Within PBE+D3(BJ), a sheet of ZrNCl (space group R-3m) (1 layer) is found to have an ionization energy of 6.7 eV.
The (010) surface of orthorhombic AlIn2PSb2 (space group Imm2, No. 44) (thickness t = 4.4 Å) was studied in PBEsol, where its ionization energy equals 4.6 eV.
A 2D form of orthorhombic TiZr2HfS8 (space group Amm2, No. 38) (2 ML) was studied in optB86b-vdW (remark: doubtful), where its ionization energy equals 6.5 eV.
Within PBE+D3, the (11-20) surface of trigonal Al3P2As (space group P3m1, No. 156) (thickness t = 5.9 Å) is found to have an ionization energy of 5.3 eV.
Within HSE06, a 2D form of rhombohedral GeBiSbTe4 (space group R3m, No. 160) (2 ML) (remark: doubtful) is found to have an ionization energy of 5.0 eV.
Within AM05, the (10-10) surface of wurtzite aluminium phosphide (space group P6_3mc, No. 186) (thickness t = 13.4 Å) is found to have an ionization energy of 5.5 eV.
The (11-20) surface of rhombohedral IGZO (space group R3m, No. 160) (thickness t = 5.0 Å) was studied in vdW-DF2, where its ionization energy equals 6.1 eV.
Within LDA, a sheet of GeBi2Se2Te2 (space group R3m) (1 layer) (remark: doubtful) is found to have an ionization energy of 5.2 eV.
The (10-10) surface of wurtzite cadmium selenide (space group P6_3mc, No. 186) (thickness t = 11.4 Å) was studied in PBE, where its ionization energy equals 5.7 eV. Experimentally, CdSe (wurtzite, P63mc) has an ionisation energy of 6.62 eV (photothreshold).
A (10-10) film of GaN (about 8 Å thick) was studied in PBE0@PBE, where its ionization energy equals 6.9 eV.
Within PBE+D3(BJ), the (010) surface of In2AlPAs2 (space group Cm) (8.2 Å film) is found to have an ionization energy of 5.2 eV.
A neutral missing Li atom (VLi) in a sheet of lithium hydroxide (periodic cell with 24 atoms) was studied in PBE, where its ionization energy equals 5.3 eV.
A (010) thin film of disilicon dinitride oxide (approx. thickness 8 Å, Sb instead of the outermost N) was studied in PBEsol, where its ionization energy equals 4.2 eV.
A (001) film of Al2Si2O7 (about 9 Å thick (on the ordered crystal's own axes), with Sc for the outermost Al) was studied in LDA, where its ionization energy equals 3.7 eV.
A 2D form of 3R-molybdenum disulphide (space group R3m, No. 160) (4 ML) was studied in vdW-DF2 (remark: doubtful), where its ionization energy equals 5.7 eV. When MoS2 (2H monolayer, P63/mmc) is measured, the ionisation energy is 6.02 eV (monolayer, UPS).
A (11-20) film of GeTe (about 13 Å thick) was studied in rev-vdW-DF2, where its ionization energy equals 5.0 eV.
Within LDA, the (110) surface of zinc-blende SiGe (9.9 Å thick hydrogen-passivated film) is found to have an ionization energy of 4.7 eV.
The (11-20) surface of rhombohedral sodium bismuth sulfide (space group R-3m, No. 166) (thickness t = 8.0 Å) was studied in PBE+D3(BJ), where its ionization energy equals 4.7 eV.
Within PBEsol, the (010) surface of monoclinic SnGeO4 (space group P2_1/c, No. 14) (thickness t = 7.0 Å) is found to have an ionization energy of 8.1 eV.
The (010) surface of monoclinic Ga4InP3As2 (space group Cm, No. 8) (thickness t = 4.0 Å) was studied in PBEsol, where its ionization energy equals 5.4 eV.
Within optB86b-vdW, the (11-20) surface of Pb5S4Te (space group R-3m) (8.6 Å film) is found to have an ionization energy of 4.9 eV.
Within PBEsol, the (100) surface of tetragonal AlGa2PAs2 (space group I-4m2, No. 119) (thickness t = 4.0 Å) is found to have an ionization energy of 5.4 eV.
The (010) surface of monoclinic GeSiN2O (space group Cm, No. 8) (thickness t = 7.5 Å) was studied in r2SCAN, where its ionization energy equals 6.7 eV.
The (010) surface of monoclinic In3AgNa2S6 (space group C2/m, No. 12) (thickness t = 5.7 Å) was studied in r2SCAN, where its ionization energy equals 4.4 eV.
Within PBEsol, the (001) surface of open-framework Si (Si24) (space group Cmcm) (12.8 Å film, hydrogen-capped) is found to have an ionization energy of 4.4 eV.
The (11-20) surface of trigonal AlGaInP3 (space group P3m1, No. 156) (thickness t = 4.0 Å) was studied in PBEsol, where its ionization energy equals 5.7 eV.
The (110) surface of rock-salt sodium bromide (space group Fm-3m, No. 225) (thickness t = 4.3 Å) was studied in SCAN, where its ionization energy equals 6.6 eV.
Within PBE, a (11-20) thin film of AlInN2 (thickness t ≈ 8 Å (ordered-cell indices), Sc substitution at the outermost In sites) is found to have an ionization energy of 4.0 eV.
The (101) surface of tetragonal GaNaTe2 (space group I4/mcm, No. 140) (thickness t = 7.8 Å) was studied in PBEsol, where its ionization energy equals 5.0 eV.
The (0001) surface of rhombohedral Cu3InO2 (space group R-3m, No. 166) (thickness t = 6.5 Å) was studied in PBEsol, where its ionization energy equals 4.8 eV.
Within PBE, the (110) surface of antifluorite rubidium selenide (space group Fm-3m, No. 225) (thickness t = 17.2 Å) is found to have an ionization energy of 3.4 eV.
A 2D form of monoclinic ZrHfSSe3 (space group Pm, No. 6) (1-layer slab) was studied in LDA, where its ionization energy equals 5.8 eV.